## BaSrHf2O6 (P4/mmm), +3% biaxial strain in the (110) plane, other dimensions held
GGA-PBEsol results
CBM effective mass: 0.47 m0

## orthorhombic MgHgSeTe (Pmm2)
r²SCAN results
volumetric mass density: 5.762 g/cc
average nearest-neighbor distance ⟨d_NN⟩: 2.672 angstrom
lattice parameter a: 4.481 angstrom
unit-cell parameter b: 4.482 angstrom
cell length c: 6.192 angstrom
mean distance d_avg of the 4 nearest atoms from the Hg site: 2.767 angstrom

## tetragonal ordered Hf0.5Zr0.5Se2 (P4/mmm)
GGA-PBE results
remark: doubtful
DOS within ~0.2 eV of E_F: 0.336 states/eV per atom

## orthorhombic InAlAsSb (Pmm2)
PBE+D4 results
lowest zone-center optical phonon frequency (negative if imaginary): 52.12 cm-1

## trigonal ordered Cd0.5Zn0.5S (P3m1), +4.5% equibiaxial strain in (11-20)
PBEsol+D3 results
harmonic average of the effective mass of holes over crystal directions: 0.382 m0

## α-NaS, +1% [11-20] uniaxial strain
GGA-PBEsol results
harmonic average of the effective mass of holes over crystal directions: 1.004 m0
energy relative to the unstrained structure: 0.186 meV atom⁻¹
uniaxial stress (tension positive): 0.435 GPa

## cubic Re3Si (rhenium silicide) (Pm-3n)
r²SCAN results
formation energy from the elements: 0.2 eV atom⁻¹
lab value: Re3Si (phase not stated): formation enthalpy = -12.6 kcal/mol (298 K)

## hexagonal Gd2O3
r2SCANh results
magnetic moment: 2.8 μB per atom

## tetragonal MgMn3Te4 (magnesium manganese telluride) (P-4m2)
GGA-PBEsol results
average volume per atom: 30 Å³ per atom

## trigonal Sc2InN3 (scandium indium nitride) (P-3m1), in the Sc2GaN3 lattice
WC results
CBM effective mass: 0.50 m0

## hexagonal Rb5CuSe3 (rubidium copper selenide) (P-62m), +1% equibiaxial strain in (11-20)
HSE results
calculated minimum direct energy gap: 1.354 eV

## MgHgAl4O8 (F-43m)
PBE+D4 results
CBM effective mass: 0.30 m0

## ScTeCl, sheet
r²SCAN results
calculated minimum direct energy gap: 1.839 eV

## Fe5Co4Ni (P4/mmm)
GGA-PBEsol results
largest local magnetic moment (spin contribution): 2.715 μ_B

## SnSiO4 (Cmmm), +2.25% shear strain between [100] and [010]
PET-OMat-S (machine-learned potential) results
remark: without LO-TO splitting
highest optical phonon frequency at Γ: 793 cm-1

## Pt4S3Se3Te2 (Pm), -1.6% uniaxial strain along [010]
GGA-PBE results
DOS within ~0.4 eV of E_F: 0.229 states/eV per atom

## tetragonal GaAl2Sb3 (gallium aluminum antimonide) (I-4m2), -0.5% [001] uniaxial strain
r²SCAN results
CBM effective mass: 0.13 m0

## monoclinic Ag-In-Bi compound Ag9In2Bi (P2/m)
GGA-PBEsol results
volumetric mass density: 10.60 g/cc
average nearest-neighbor distance ⟨d_NN⟩: 2.907 angstrom
lattice parameter a: 5.941 angstrom
unit-cell parameter b: 4.156 angstrom
cell length c: 9.395 angstrom
β (conventional cell): 107.9 deg

## cubic ZrO2
GW (G0W0 from PBEsol) results
calculated minimum direct energy gap: 5.116 eV
lab value: ZrO2 (monoclinic, P21/c): smallest direct gap = 5.3 eV (electron energy loss spectroscopy)

## monoclinic TiHf2TaO8 (titanium hafnium tantalum oxide) (P2)
SCAN results
largest local magnetic moment (spin contribution): 0.705 μ_B

## hexagonal Nb-Mo-Co compound NbMoCo6 (P-6m2)
SevenNet-l3i5 (machine-learned potential) results
bulk modulus: 244 GPa

## orthorhombic Ag-Cu-Ni-Sn compound Ag3Cu2NiSn2 (Amm2), -2.25% equibiaxial strain in (010)
optB88-vdW results
DOS within ~0.2 eV of E_F: 0.418 states/eV per atom
energy relative to the unstrained structure: 5.660 meV atom⁻¹
average in-plane stress (tensile positive): -2.273 GPa

## HfTiS2Se2, sheet, uniaxial strain ε_xx = +1%, x ∥ shortest lattice vector
PW91 results
ionization potential (IP): 5.7 eV

## monoclinic In2AlN2As (Pm)
GGA-PBEsol results
DOS within ~0.4 eV of E_F: 0.118 states/eV per atom

## YFe4Al8 (I4/mmm)
GGA-PBEsol results
magnetic moment: 0.4 μB per atom

## tetragonal Y-Cu-Al compound YCu4Al8 (I4/mmm)
PET-MAD-S 1.6 (machine-learned potential) results
formation energy from the elements: -0.3 eV atom⁻¹

## rhombohedral PbBrI (R3m), (0001) plane strained biaxially by +2.4%, remaining dimensions unchanged
HSE06@PBE results
calculated bandgap: 3.2 eV

## B2 PtAl
optB88-vdW results
bulk modulus: 173 GPa

## hexagonal Rb3CoNi2F9 (rubidium cobalt nickel fluoride) (P63/mmc)
r²SCAN results
magnetic moment: 0.0 μB per atom

## tetragonal ScGaAl2N4 (scandium gallium aluminum nitride) (P4/mmm)
r²SCAN results
remark: doubtful
orientationally averaged electronic relative permittivity ε_r,∞: 6.740
direction-averaged n(0): 2.596

## monoclinic LiNbO3 (lithium niobium oxide) (C2/m), +0.5% equibiaxial strain in (001)
GGA-PBEsol results
calculated minimum direct energy gap: 3.715 eV
lab value: unstrained LiNbO3 (R3c): smallest direct gap = 4.3 eV (single crystal, 298 K, direct transition)

## SnO (tin oxide), sheet
GGA-PBE results
ionization potential (IP): 5.4 eV